DFT results

Within PBE, InAlO₃ (R3c, No. 161) is found to have a stiffness matrix element C33 of 239.5 GPa and a stiffness matrix element C44 of 84.01 GPa.

Within PBEsol, MoTi₂NbN₄ (P2/m, No. 10) (cell parameters taken from ZrTi₂NbN₄) is found to have a ⟨dNN⟩ of 2.149 angstrom and an average of the 6 shortest interatomic distances from the Mo site of 2.214 angstrom.

Ta2SiGe (Immm) was studied in PET-OMAD-S (machine-learned potential), where its GH equals 62.96 GPa, its Hill-averaged Young's modulus equals 168.9 GPa, its ν (Hill average) equals 0.341, its longitudinal sound speed in the polycrystalline material equals 4.656 km s⁻¹, its S-wave velocity of the polycrystalline material equals 2.285 km s⁻¹ and its Debye temperature (elastic) equals 303.6 K.

Zr₂TiPtSi₄ (Pm, No. 6) ((100)-plane biaxial strain: +1%) was studied in r2SCAN, where its unit cell dimension a equals 5.214 angstrom, its lattice constant b equals 3.846 angstrom, its unit-cell edge length c equals 6.564 angstrom, its D_calc equals 6.846 g/cm3, its ⟨dNN⟩ equals 2.542 angstrom and its shortest Si–neighbor distance in the first coordination shell equals 2.432 angstrom.

Within PBE, ordered Mg₀.₁₂₅Zn₀.₈₇₅O (R3m, No. 160) (under biaxial strain of -1.5% in the (101̄0) plane, other dimensions fixed) is found to have an effective mass of electrons of 0.16 mₑ.

CuInS₂ (P6₃/mmc, No. 194) was studied in PBEsol, where its average volume per atom equals 22.5 Å^3/atom. As measured, CuInS2 (I-42d) has a volume of 21.04 Å³/atom (diffraction).

BaSrHfTiO6 (P4/nmm) (-2.25% biaxial strain in the (001) plane) was studied in r2SCAN (remark: doubtful), where its hole conductivity effective mass (directional harmonic mean) equals 1.409 mₑ.

Within GLLB-SC, cubic double perovskite Ba₂BiSbO₆ ((001)-plane biaxial strain: +1.2%) is found to have a hole conductivity effective mass (directional harmonic mean) of 0.670 mₑ.

TiTaCo6 (P4/mmm) (+3.6% uniaxial strain along [100], other dimensions held) was studied in LDA, where its ⟨dNN⟩ equals 2.480 angstrom, its shortest Ti–neighbor distance in the first coordination shell equals 2.467 angstrom and its longest Ti–X distance (X = first-shell neighbor) equals 2.542 angstrom.

A two-dimensional crystal of HfVS₄ (uniaxial strain εyy = -0.8%, y in-plane and ⊥ shortest lattice vector) was studied in PBE, where its DOS within ~0.2 eV of EF equals 0.494 states/eV per atom, its spin polarisation near the Fermi level equals 94.61 %, its max. atomic spin moment ms equals 1.033 Bohr magnetons, its ΔE vs. the undeformed cell equals 0.578 meV atom⁻¹ and its uniaxial membrane stress (negative in compression) equals -0.570 N/m.

AgCuNiSn (R3m, No. 160) was studied in r2SCAN, where its unit cell dimension a equals 4.361 angstrom, its unit-cell edge length c equals 22.11 angstrom, its D_calc equals 9.544 g/cm3, its ⟨dNN⟩ equals 2.576 angstrom, its shortest Sn–neighbor distance in the first coordination shell equals 2.528 angstrom and its longest Sn–X distance (X = first-shell neighbor) equals 3.215 angstrom.

TaVSe5 (I4mm) was studied in PBEsol (remark: doubtful), where its max. atomic spin moment ms equals 0.126 Bohr magnetons.

In₃Ga₃Al₂N₈ (Cm, No. 8) (under biaxial strain of +3% in the (100) plane, other dimensions fixed) was studied in PBE, where its ⟨dNN⟩ equals 2.009 angstrom, its shortest N–neighbor distance in the first coordination shell equals 1.892 angstrom and its longest N–X distance (X = first-shell neighbor) equals 2.232 angstrom.

Within MS2, ordered Sn₀.₅Si₀.₅O₂ (C2, No. 5) (+2% [001] uniaxial strain) (remark: doubtful) is found to have a hole conductivity effective mass (directional harmonic mean) of 6.625 mₑ.

A sheet of ZrVS4 was studied in LDA, where its total magnetic moment per atom equals 0.16 μ_B/atom.

FeB-type HfSi (-1% [100] uniaxial strain) was studied in PBE, where its DOS within ~0.2 eV of EF equals 0.219 states/eV per atom, its ΔE vs. the undeformed cell equals 0.985 meV atom⁻¹ and its longitudinal stress in uniaxial tension (+) or compression (−) equals -1.841 GPa.

PbB₂GeO₆ (R3̄, No. 148) was studied in MACE-MPA-0 (machine-learned potential), where its average volume per atom equals 11.4 Å^3/atom.

A sheet of C (+0.75% uniaxial strain in its plane, at right angles to a shortest lattice vector) was studied in AIREBO (force field), where its ΔE vs. the undeformed cell equals 1.316 meV atom⁻¹ and its uniaxial membrane stress (negative in compression) equals 2.279 N/m.

r-BN was studied in rVV10, where its unit cell dimension a equals 2.516 angstrom, its D_calc equals 2.285 g/cm3 and its ⟨dNN⟩ equals 1.453 angstrom. In the lab, BN (R3m) shows a = 2.504, c = 10.01 Å (rhombohedral, hexagonal axes) and a density of 2.25 g/cm³ (rhombohedral).

Within r2SCAN, NbRuCuAl (Pmmm, No. 47) is found to have an average volume per atom of 14.5 Å^3/atom.

LaIrSi₃ (I4mm, No. 107) was studied in PBEsol, where its average volume per atom equals 17.8 Å^3/atom. Experiment gives it a volume of 18.04 Å³/atom (diffraction).

Within PBE, Ba₂Sr₂Sn₃Si₅ (Cm, No. 8) ((001)-plane biaxial strain: -1%) is found to have a DOS within ~0.4 eV of EF of 0.211 states/eV per atom, a ΔE vs. the undeformed cell of 1.633 meV atom⁻¹ and a half-trace of the in-plane stress tensor (compression negative) of -0.864 GPa.

Within GFN1-xTB (tight binding), ordered Mo₀.₇₅W₀.₂₅S₂ (P6̄m2, No. 187) (remark: doubtful: it relaxed to a cell whose proportions differ from the given one's by over 8%) is found to have a frequency of the lowest Γ-point optical mode (negative values denote imaginary frequencies) of 13.79 cm⁻¹.

half-Heusler LaPtBi was studied in PET-OMat-S (machine-learned potential), where its GH equals 34.63 GPa, its Hill-averaged Young's modulus equals 90.50 GPa, its stiffness matrix element C11 equals 136.8 GPa, its stiffness matrix element C12 equals 48.58 GPa, its stiffness matrix element C44 equals 29.44 GPa and its ν (Hill average) equals 0.307.